compound; symmetry; system; theory; volume [Å^3/atom]; experimental value
Nb3 O8 Ti1; Immm, No. 71; under 4 GPa pressure; DFT-PBEsol; 11.2; -
Mg1 O2 Zn1; P3m1, No. 156; -1.5% biaxial strain parallel to (0001); DFT-PBEsol; 11.7; -
Rb2CaH2Cl2; P4/mmm; -; DFT (LDA); 26.5; -
O8 Si2 Sn1 Ti1; Immm, No. 71; -; DFT-PBE; 9.8; -
Mg5 O6 Zn1; Cmmm, No. 65; -1% biaxial strain parallel to (001); DFT (LDA); 9.2; -
Nb1 Se2; R-3m, No. 166; -; PBE+D3(BJ); 21.3; Nb1 Se2 (P-6m2): volume 21.56 Å³/atom (diffraction)
MoSi2-type Hf2Cu; I4/mmm, No. 139; +1.2% axial strain in the [001] direction; PET-MAD-S 1.6 (machine-learned potential); 18.4; unstrained Hf2Cu (I4/mmm): volume 18.64 Å³/atom (diffraction)
TaNb3N4; C2; C2 order with 38% unlike pairs; DFT-PBEsol; 10.6; -
N5 Ti4 Zr1; Immm, No. 71; +2% biaxial strain parallel to (001); DFT-r2SCAN; 10.4; -
Mo1 S6 Sn2; C2/m, No. 12; -2.4% biaxial strain parallel to (001); rev-vdW-DF2; 20.7; -
Mo2 W1; P-3m1, No. 164; +3.6% biaxial strain parallel to (0001); EAM (force field); 16.5; -
W2MoO9; Cmmm; +1% uniaxial strain along [010]; PET-MAD-S 1.6 (machine-learned potential); 15.0; -
Pt2 W1; Immm, No. 71; -; DFT-PBE; 15.5; -
Mg1 O3 Sn1; R3c, No. 161; -3% axial strain in the [0001] direction; PET-OMat-S (machine-learned potential); 11.4; -
hexagonal BN; -; -1.6% axial strain in the [1-100] direction; DFT (LDA); 8.7; unstrained BN (P63/mmc): volume 9.04 Å³/atom (diffraction)
Ge1 Ni4 Si3; Pm, No. 6; +0.8% biaxial strain parallel to (001); DFT-PBE; 12.7; -